First-principles data

formula, symmetry, case, method, remark, result, observed
Sn3S4Se2, Cm, "sheet, 2-layer-thick film", PET-OMAD-S+D3(BJ) (machine-learned potential), -, cleaving energy 0.6 J/m², -
Sc2InGaN4, P21/m, -, DFT-LDA, -, theoretical max. energy gap near EF 1.313 eV; theoretical gap between the highest occupied and lowest unoccupied levels 1.313 eV, -
Ni-Pt compound NiPt15, Im-3m, -, DFT-LDA, -, DOS within ~0.4 eV of EF 1.632 states/eV per atom, -
GaAlO3, R32, "Zr substituting for Al, 1 in 8", DFT (PBE), -, theoretical max. energy gap near EF 3.398 eV; theoretical gap between the highest occupied and lowest unoccupied levels 0.000 eV, "GaAlO3 (alloy, R-3c): band gap = 6.45 eV (film, XPS energy-loss onset)"
TiBiRu2O6 (titanium bismuth ruthenium oxide), R3, -, optB88-vdW, doubtful, DOS within ~0.4 eV of EF 0.430 states/eV per atom; spin polarisation in the vicinity of the Fermi level -42.54 %, -
CoCuRh4O8 (cobalt copper rhodium oxide), F-43m, -, CHGNet 0.3.0 (machine-learned potential), -, incompressibility 120 GPa, -
α-quartz SiO2, -, -, HSE06@PBE, -, theoretical E_gap 7.5 eV, "band gap = 9.0 eV (quartz, approximate)"
ordered Mo0.25W0.75S2, R3m, "sheet, 1L", r2SCAN+D3(BJ), doubtful, direction-averaged hole mass mh (harmonic mean) 0.430 m_0, -
ordered InP0.5Sb0.5, R3m, "(11-20) surface plane, thickness t = 8.9 Å", DFT-LDA, -, electron affinity χ 3.9 eV, -
GaAl5N6 (gallium aluminum nitride), P31m, "(10-10) surface plane, thickness t = 14.1 Å", HSE06@PBE, -, electron affinity χ 2.6 eV, -
ordered In0.2Ga0.8P0.4Sb0.6, Imm2, -, PET-MAD-S 1.6 (machine-learned potential), -, "speed of sound (longitudinal, polycrystalline) 4.387 km s⁻¹; vt (polycrystal) 2.523 km s⁻¹; θD^el 280.8 K", -
ordered Sn0.25Ge0.75Te0.25Se0.75, Pm, -, rVV10, -, theoretical max. energy gap near EF 0.576 eV; theoretical gap between the highest occupied and lowest unoccupied levels 0.576 eV, -